First-principles data

Crystal & Space group & System & Method & Cell volume per atom [A^3/atom] & measured \\
\hline
Li2ZnSiS2Te2 & C2, monoclinic & - & WC & 23.2 & - \\
YF3 (yttrium fluoride) & P63/mmc, hexagonal & - & BEEF-vdW & 12.1 & YF3 (Pnma): volume = 11.96 Å³/atom (diffraction) \\
U3O8 & Cmmm & started as Cmmm & DFT-PBEsol & 14.9 & U3O8 (C222): volume = 15.08 Å³/atom (diffraction) \\
Ti5Ga2N3 & R-3m, rhombohedral & - & PET-OMat-S (machine-learned potential) & 12.5 & - \\
Ti3Ir & P4/mmm, tetragonal & - & DFT-HSE06 & 15.4 & Ti3Ir (Pm-3n): volume = 15.71 Å³/atom (diffraction) \\
Sr2ZnPBi & Cmc21, orthorhombic & at p = 8 GPa & PET-MAD-S 1.6+D3(BJ) (machine-learned potential) & 24.5 & - \\
Hf2Pt2Co2ZnGa & P-4m2 & +2.25% uniaxial strain along [110] & MACE-MPA-0 (machine-learned potential) & 15.0 & - \\
Y3Au & Cmcm & - & DFT-r2SCAN & 28.7 & - \\
Al7Sb5As2 & R3m, rhombohedral & at p = 1.5 GPa & DFT-r2SCAN & 26.9 & - \\
Ag4Au4Al & Cm, monoclinic & - & PET-MAD-S 1.6 (machine-learned potential) & 17.3 & - \\
WMo3SSe7 & Pm, monoclinic & - & r²SCAN+D3(BJ) & 20.2 & - \\
NbCoNiAl & P-43m, cubic & - & SevenNet-l3i5 (machine-learned potential) & 13.3 & - \\